First-principles data

[MACE-MPA-0 (machine-learned potential)] UBi2 (P4/nmm) (remark: not the ground state): volume per atom = 30.0 A^3/atom [expt.: volume = 29.33 Å³/atom (diffraction)]
[rVV10] C6H6GaIO2 (P-1): volume per atom = 12.4 A^3/atom
[DFT (r2SCAN)] ordered Ta0.5Nb0.5O2 (Pmn2_1): volume per atom = 11.8 A^3/atom
[SCAN+rVV10] Nb8Pt (Fmmm): volume per atom = 17.2 A^3/atom
[DFT (LDA)] Ge5MgSe4Te2 (Pmm2): volume per atom = 23.2 A^3/atom
[DFT (PBEsol)] Ga7P4Sb3 (R3m), (11-20)-plane biaxial strain: -0.75%: volume per atom = 23.3 A^3/atom
[HSE06+D3] HCl (Pnma), at a pressure of 3 GPa: volume per atom = 15.6 A^3/atom [expt.: HCl (Cmc21) at ambient pressure: volume = 19.77 Å³/atom (diffraction)]
[MACE-MPA-0 (machine-learned potential)] orthorhombic SrCuO2: volume per atom = 13.9 A^3/atom
[PET-OMat-S (machine-learned potential)] TlRbLi2TeSe (Pm): volume per atom = 29.1 A^3/atom
[hybrid DFT (HSE06)] KTaSe2 (P6_3/mmc): volume per atom = 22.4 A^3/atom
[DFT (LDA)] VPd5As (P4/mmm): volume per atom = 14.7 A^3/atom
[PET-OMat-S (machine-learned potential)] InAlPAs (Pmm2): volume per atom = 24.8 A^3/atom
[DFT (PBEsol)] Co2NiSn (P4/mmm): volume per atom = 12.4 A^3/atom
[DFT (r2SCAN)] MgAu2Zn6 (C2/m): volume per atom = 16.0 A^3/atom
[SCAN+rVV10] La3ZnN (P4/mmm): volume per atom = 24.0 A^3/atom
[BEEF-vdW] UIrSb (F-43m): volume per atom = 24.1 A^3/atom